First-principles data

Calculations on AlCa2GeP (space group P21/m, no. 11) with LDA yield a computed gap between filled and empty levels of 0.041 eV.
Calculations on the (110) facet of B2 AgLa (10.6 Å thin film) with r²SCAN yield a surface energy of 0.80 J/m2.
With HSE06, we obtain for a (10-10) thin film of InNSc2 (thickness: approx. 14 Å, indexing: ordered cell, substitution: Ga for outermost In) a density of states within about 0.2 eV of the Fermi level of 0.485 states/eV per atom.
With optB88-vdW, we obtain for neutral H in an interstitial position in HfN4Ti2Zr (space group R-3m, no. 166) (calculated in a cell of 32 atoms) a density of states within about 0.4 eV of the Fermi level of 0.386 states/eV per atom.
With PBEsol, we obtain for AgCa2Cu3P4 (space group P-4m2, no. 115) a bulk modulus of 100 GPa.
Calculations on Au replacing Cu in Cu2GaLa2 (space group C2/m, no. 12) (1 out of 14) with r²SCAN yield a lattice constant a of 7.052 Å, a lattice constant b of 9.185 Å, a lattice constant c of 4.350 Å, a mean distance from the doped site to its 10 nearest neighbours of 3.023 Å and a change in volume per atom of 1.101 %.
With PBEsol, we obtain for a neutral Te interstitial in ScTe (space group P4/nmm) (32-atom cell, Sc-rich) a formation energy of 5.40 eV.
Experimentally, BiNbO4 (Pnna) has an optical gap of 3.08 eV (at an unstated temperature, by diffuse reflectance, on a polycrystal). Calculations on a neutral Nb monovacancy in BiNbO4 (space group I41/a, no. 88) (calculated in a cell of 24 atoms) with B3LYP (remark: doubtful: a hybrid seldom loses a moment, so this one has probably kept a false state from its start) yield a computed widest gap near the Fermi level of 1.363 eV, a computed gap between filled and empty levels of 0.000 eV, a net spin moment of the cell of 0.000 μB and a largest spin moment on one atom of 0.000 μB.